We ran GFN1-xTB (tight binding) on rhombohedral SnSi₃Ge₄ (R3m) (-0.75% biaxial strain in the (0001) plane) and found that its mean density of states in a window of roughly ±0.2 eV centred on EF is 0.059 states/eV per atom, its energy relative to the unstrained structure is 1.246 meV atom⁻¹ and its direction-averaged in-plane stress σip (positive for tension) is -1.024 GPa. We ran DFT (PBEsol) on tetragonal sodium iron arsenide (P4/nmm) (+2.4% biaxial strain in the (001) plane) and found that its mean density of states in a window of roughly ±0.2 eV centred on EF is 0.484 states/eV per atom, its energy relative to the unstrained structure is 7.410 meV atom⁻¹ and its direction-averaged in-plane stress σip (positive for tension) is 2.956 GPa. When Ta3NbC2N2 (P3m1) is calculated with DFT (LDA), the mean density of states in a window of roughly ±0.2 eV centred on EF is 0.604 states/eV per atom. When tetragonal Pb₂CGe (P4̄m2) (+0.75% shear strain between [001] and [100]) is calculated with DFT (PBE), the mean density of states in a window of roughly ±0.2 eV centred on EF is 0.336 states/eV per atom, the energy relative to the unstrained structure is 0.113 meV atom⁻¹ and the stress in shear is 0.187 GPa. When cubic HgNa₃ (Fm3̄m) (at 1.5 GPa) is calculated with DFT (LDA), the mean density of states in a window of roughly ±0.2 eV centred on EF is 0.394 states/eV per atom and the avg. Fermi velocity vF is 8.357 10⁵ m/s. We ran DFT (LDA) on TiMo (Pm-3m) and found that its mean density of states in a window of roughly ±0.2 eV centred on EF is 1.614 states/eV per atom and its avg. Fermi velocity vF is 4.422 10⁵ m/s. We ran DFT (PBE) on NiAs-type chromium(II) telluride and found that its mean density of states in a window of roughly ±0.2 eV centred on EF is 0.558 states/eV per atom, its electron spin polarization in an energy window around EF is 41.73 % and its maximum atom-resolved spin moment is 3.361 μB. As measured, it has an ordered moment of 2.45 μB (NiAs type, for Cr). When rhombohedral AlGaAu (R3̄m) is calculated with RPBE, the mean density of states in a window of roughly ±0.2 eV centred on EF is 0.282 states/eV per atom. When orthorhombic MoSi₂C₃ (Imm2) (-2.25% uniaxial strain along [100]) is calculated with DFT (r2SCAN), the mean density of states in a window of roughly ±0.2 eV centred on EF is 0.310 states/eV per atom. When tetragonal Pt₃Co₃Fe₂ (P4mm) is calculated with MS2, the mean density of states in a window of roughly ±0.2 eV centred on EF is 0.680 states/eV per atom, the electron spin polarization in an energy window around EF is -43.64 % and the maximum atom-resolved spin moment is 3.069 μB. We ran DFT (PBEsol) on Nb4BPTe2 (P-3m1) (+1.5% biaxial strain in the (0001) plane) and found that its mean density of states in a window of roughly ±0.2 eV centred on EF is 0.562 states/eV per atom. When tetragonal VMnBa₂O₆ (P4/mmm) is calculated with DFT (PBEsol), the mean density of states in a window of roughly ±0.2 eV centred on EF is 0.207 states/eV per atom, the electron spin polarization in an energy window around EF is -19.93 %, the VRH shear modulus G is 111.8 GPa, the Young's modulus (Voigt–Reuss–Hill average) is 274.5 GPa, the elastic stiffness c11 is 290.2 GPa and the elastic stiffness c12 is 107.5 GPa. We ran DFT (PBE) on a sheet of WTiSe4 and found that its mean density of states in a window of roughly ±0.2 eV centred on EF is 0.515 states/eV per atom. We ran DFT (PBEsol) on rhombohedral V₂Ti₃CN₄ (R3m) and found that its mean density of states in a window of roughly ±0.2 eV centred on EF is 0.484 states/eV per atom. We ran rev-vdW-DF2 on trigonal Sn₄C₃Ge (P3m1) (-0.75% uniaxial strain along [0001]) and found that its mean density of states in a window of roughly ±0.2 eV centred on EF is 0.214 states/eV per atom. When GeWS3Se (P3m1) is calculated with DFT (PBEsol), the mean density of states in a window of roughly ±0.2 eV centred on EF is 0.335 states/eV per atom. We ran DFT (PBE) on hexagonal IrMg₃ (P6₃/mmc) and found that its mean density of states in a window of roughly ±0.2 eV centred on EF is 0.375 states/eV per atom. When hexagonal WTa₂CN₂ (P6̄m2) is calculated with DFT (PBEsol), the mean density of states in a window of roughly ±0.2 eV centred on EF is 0.272 states/eV per atom, the directionally averaged bare plasma frequency is 2.339 eV, the ωp (basal plane) is 2.806 eV, the bulk resistivity × MFP, directional mean is 26.04 10⁻¹⁶ Ω m², the ρλ perpendicular to the c-axis is 18.01 10⁻¹⁶ Ω m² and the ρλ product along [001] is 239.7 10⁻¹⁶ Ω m². When L12 Ni₃Ge is calculated with DFT (LDA), the mean density of states in a window of roughly ±0.2 eV centred on EF is 0.562 states/eV per atom, the avg. Fermi velocity vF is 1.490 10⁵ m/s, the VRH shear modulus G is 104.9 GPa, the Young's modulus (Voigt–Reuss–Hill average) is 275.4 GPa, the elastic stiffness c11 is 351.3 GPa and the elastic stiffness c12 is 191.1 GPa. Measurements on Ni3Ge (Pm-3m) find a C11 of 263 GPa (L12) and a C12 of 143 GPa (single crystal). When monoclinic MoNbSe₄ (Cm) (-1.5% uniaxial strain along [100]) is calculated with GFN1-xTB (tight binding), the mean density of states in a window of roughly ±0.2 eV centred on EF is 0.737 states/eV per atom, the energy relative to the unstrained structure is 1.771 meV atom⁻¹ and the axial stress under uniaxial loading (tensile positive) is -1.827 GPa. When B2 AlPt is calculated with DFT (LDA), the mean density of states in a window of roughly ±0.2 eV centred on EF is 0.325 states/eV per atom and the avg. Fermi velocity vF is 10.29 10⁵ m/s. We ran DFT (PBEsol) on hexagonal Li₆NBi (P6̄m2) (on the lattice of Li6NSb) and found that its mean density of states in a window of roughly ±0.2 eV centred on EF is 0.057 states/eV per atom. When tetragonal Al₂In (I4/mmm) (at 4 GPa) is calculated with r2SCAN+rVV10, the mean density of states in a window of roughly ±0.2 eV centred on EF is 0.397 states/eV per atom. We ran DFT (PBEsol) on TiNbAl6 (P4/mmm) and found that its mean density of states in a window of roughly ±0.2 eV centred on EF is 0.294 states/eV per atom. We ran DFT (PBEsol) on CdCoO2 (R-3m) (-3.6% biaxial strain in the (11-20) plane, other dimensions held) and found that its mean density of states in a window of roughly ±0.2 eV centred on EF is 0.897 states/eV per atom, its avg. Fermi velocity vF is 0.947 10⁵ m/s, its electron spin polarization in an energy window around EF is -94.66 %, its maximum atom-resolved spin moment is 2.440 μB and its direction-averaged in-plane stress σip (positive for tension) is -16.34 GPa. We ran DFT (PBEsol) on TiCoGe (P-62m) (+1.6% biaxial strain in the (0001) plane, other dimensions held) and found that its mean density of states in a window of roughly ±0.2 eV centred on EF is 0.830 states/eV per atom, its electron spin polarization in an energy window around EF is 12.56 %, its maximum atom-resolved spin moment is 0.293 μB and its direction-averaged in-plane stress σip (positive for tension) is 5.807 GPa. When W3GeSi5 (Fmm2) (+4.5% biaxial strain in the (001) plane) is calculated with PW91 (remark: doubtful: the average over energy may be far from the value at the Fermi level itself, and can even change the other way), the mean density of states in a window of roughly ±0.2 eV centred on EF is 0.104 states/eV per atom. We ran optB86b-vdW on vacancy-ordered double perovskite Rb2WCl6 (Fm-3m) (-3% biaxial strain in the (111) plane, other dimensions held) and found that its mean density of states in a window of roughly ±0.2 eV centred on EF is 1.066 states/eV per atom. When rhombohedral Cu₆Pt (R3̄m) (-3% biaxial strain in the (0001) plane, other dimensions held) is calculated with optB88-vdW, the mean density of states in a window of roughly ±0.2 eV centred on EF is 0.303 states/eV per atom. We ran DFT (LDA) on orthorhombic Ga₂In₂Sb₃As (Pmm2) (remark: doubtful) and found that its mean density of states in a window of roughly ±0.2 eV centred on EF is 0.014 states/eV per atom. When hexagonal NbZrN₂ (P6̄m2) (-1% biaxial strain in the (0001) plane) is calculated with optB88-vdW, the mean density of states in a window of roughly ±0.2 eV centred on EF is 0.360 states/eV per atom, the avg. Fermi velocity vF is 4.246 10⁵ m/s, the energy relative to the unstrained structure is 4.208 meV atom⁻¹ and the direction-averaged in-plane stress σip (positive for tension) is -6.385 GPa. We ran rev-vdW-DF2 on trigonal Ge₂SiC (P3m1) (at 1.5 GPa) and found that its mean density of states in a window of roughly ±0.2 eV centred on EF is 0.418 states/eV per atom and its avg. Fermi velocity vF is 6.228 10⁵ m/s.